First-principles data

YAl2 [Fd-3m] | r2SCAN, from the optical spectrum | Drude plasma frequency 3.74 eV
triclinic ordered Cs0.4K1.6UO4 [P-1], spin-unpolarized | r2SCAN+rVV10 | formation energy per atom -2.86 eV atom⁻¹
cubic Na3AuO [Pm-3m] | r²SCAN | largest principal effective mass of holes 1.30 m_0 | splitting between the top two valence bands at the VBM 0.31 eV | smallest splitting between the lowest and next conduction bands near the conduction band minimum 3.98 eV | minimum splitting between the top two valence bands near the VBM 0.22 eV | averaged effective mass of the heavier carrier type (electron or hole) 1.30 m_0
orthorhombic Pb2SnCl6 [P212121] | r2SCAN+rVV10 | total magnetic moment per atom 0.00 μB/atom
triclinic La2Zr3O9 [P-1] | r²SCAN | total magnetic moment per atom 0.00 μB/atom
rhombohedral MnBr3 [R3] | r2SCAN+U+rVV10 | mass density 4.46 g cm⁻³ | energy relative to competing phases 81 meV/atom
hexagonal WSe2 [P63/mmc] | HSE06+D3 | calculated smallest direct band-gap energy E_g,dir 2.12 eV | mass density 9.99 g cm⁻³ | energy relative to competing phases -637 meV/atom [lab value: smallest direct gap = 1.62 eV (spectroscopic ellipsometry), density = 9.32 g/cm³]
hexagonal ZrRuGe [P-62m] | r²SCAN | total magnetic moment per atom 0.00 μB/atom